Computed values

half-Heusler TaPtGa / vdW-DF-C09 / average volume per atom: 18.1 Å3/atom
Ca₂LaNbO₆ in R3, no. 146, (0001) plane strained biaxially by -1% / MACE-MPA-0 (machine-learned potential) / average volume per atom: 14.7 Å3/atom
HfRh₄Zn₂Si in P4/mmm, no. 123 / DFT (r2SCAN) / average volume per atom: 13.9 Å3/atom
ScTaTi₂P₂ in I4mm, no. 107 / optB88-vdW / average volume per atom: 15.7 Å3/atom
PdNiSi in P4/nmm / DFT (PBEsol) / average volume per atom: 12.4 Å3/atom
GaAl₂N₃ in I4/mmm, no. 139, (001) plane strained biaxially by -1.6% / DFT (PBEsol) / average volume per atom: 8.5 Å3/atom
ZrHf₂SSe₅ in P3m1, no. 156 / HSE06+D3(BJ) / average volume per atom: 23.3 Å3/atom
ZrSe₂I₂ in C2/m, no. 12 / HSE06+D3 / average volume per atom: 33.5 Å3/atom
In₂GaP₂Sb in I4̄m2, no. 119, at a pressure of 1 GPa / DFT (PBEsol) / average volume per atom: 25.8 Å3/atom
InNbO₄ in F4̄3m, no. 216 / WC / average volume per atom: 29.9 Å3/atom [expt.: InNbO4 (P2/c): volume 11.96 Å³/atom (diffraction)]
GaAlN2 in Pmn21, -4.5% biaxial strain in the (001) plane / DFT (PBEsol) / average volume per atom: 10.2 Å3/atom
SrIr₂As₂ in I4/mmm, no. 139 / AM05 / average volume per atom: 19.7 Å3/atom